First-principles data

crystal, symmetry, case, lab value, functional, remark, result
Sn2HgS3, I4/mmm, "(100) surface, 7.9 Å film", -, HSE03+SOC, -, theoretical electronic band gap 1.74 eV
AuCuSnBi, P3m1, "(11-20) surface, 6.5 Å film", -, DFT-PBEsol, -, surface formation energy 0.74 J/m²
Hf-Zr-Ni-Bi compound HfZr₂Ni₄Bi₄, Fmm2, -, -, DFT (r2SCAN), -, cell parameter a 8.760 angstrom; b 8.760 angstrom; cell length c 12.22 angstrom
IrNi₃Ge₂ (iridium nickel germanide), Pmc2₁, -, -, DFT (r2SCAN), -, density of electronic states g(E) within roughly 0.4 eV on either side of the Fermi level 0.386 states/eV per atom
Li₂TlAsS₄, I4̄2m, "(100) surface, 13.2 Å film", -, hybrid DFT (HSE06), -, theoretical electronic band gap 2.55 eV
Cs4AlGa3H8, Cm, -, -, DFT-PBEsol, -, theoretical electronic band gap 0.98 eV
Hf3PdNiAuAl3, P3, "neutral H interstitial, 27-atom cell, from the pure elements", -, DFT (LDA), doubtful: it includes the strain energy of another functional's geometry, formation energy E_f -0.46 eV
rutile germanium dioxide, P4₂/mnm, -, "band gap = 4.6 eV (rutile, single crystal, spectroscopic ellipsometry)", DD-r2SCANH, -, theoretical largest eigenvalue gap in the neighborhood of the Fermi level 5.098 eV; theoretical ε(lowest unoccupied) − ε(highest occupied) 5.098 eV
WMoSTe₃, Pm, "neutral S vacancy (next to 2 Mo and 1 W), 24-atom cell", -, r2SCAN+rVV10, -, mean radial displacement of the defect's first coordination shell (positive outward) -0.007 angstrom; maximum host-atom displacement 0.083 angstrom
In4N3P, P3m1, "neutral N vacancy (site 3 of 3), 32-atom cell, from the pure elements", -, PET-MAD-S 1.6 (machine-learned potential), -, formation energy E_f 1.25 eV
CaYNi₂As₂ (calcium yttrium nickel arsenide), P3̄m1, "Zr atom occupying a Ca lattice site, 1 in 4", -, DFT (r2SCAN), -, density of electronic states g(E) within roughly 0.4 eV on either side of the Fermi level 0.440 states/eV per atom
LaNiRuGe₂ (lanthanum nickel ruthenium germanide), I4̄m2, "(100) surface, 6.1 Å film", -, DFT (LDA), -, workfunction 3.91 eV
SbH₄I, P4/nmm, -, -, rev-vdW-DF2, -, B0 16 GPa
lanthanum oxide, R3̄c, -, La2O3 (Ia-3): volume = 18.62 Å³/atom (diffraction), hybrid DFT (HSE06), -, cell volume per atom 17.5 A^3/atom
Pt-Au-Zn compound Pt₂AuZn₆, C2/m, -, -, MACE-MPA-0 (machine-learned potential), -, cell volume per atom 14.9 A^3/atom
Sr-Rh-Ga compound Sr₂RhGa₆, P3̄m1, "(101̄0) surface, 15.6 Å film", -, DFT (r2SCAN), -, theoretical electronic band gap 0.00 eV
Zn₂GeSi₂O₈, P1̄, "neutral O vacancy (site 2 of 4), 26-atom cell, from the pure elements", -, DFT (r2SCAN), -, formation energy E_f 5.13 eV
niobium tetratelluride, C2/c, "Lu atom occupying a Nb lattice site, 1 in 6", -, vdW-DF2, -, substitution energy -1.82 eV
B2 IrAl, Pm3̄m, "Co atom occupying an Al lattice site, 1 in 16", -, DFT (r2SCAN), -, density of electronic states g(E) within roughly 0.4 eV on either side of the Fermi level 0.200 states/eV per atom; spin polarisation of the electronic states near the Fermi level -0.71 %; total magnetization of the cell 2.957 μB; maximum local spin moment 2.126 μB
Al₂MoO₆ (aluminum molybdenum oxide), P4₂/mnm, "(001) surface, 17.1 Å film", -, LAK, -, CBM depth below vacuum 3.85 eV
KAuBr6, P-1, "neutral K vacancy, 32-atom cell", -, hybrid DFT (HSE06), doubtful, total magnetization of the cell 1 μB
YSc2N, R-3m, "neutral Sc vacancy, 36-atom cell, from the pure elements", -, hybrid DFT (HSE06), doubtful: it includes the strain energy of another functional's geometry, formation energy E_f 2.61 eV
WIr2Ga, -, "(110) film, about 10 Å thick, with In for the outermost Ga", -, DFT-PBEsol, -, workfunction 4.64 eV
Mg-Sc-Zn compound MgSc₂Zn, P4/mmm, -, -, DFT (LDA), -, density of electronic states g(E) within roughly 0.4 eV on either side of the Fermi level 0.973 states/eV per atom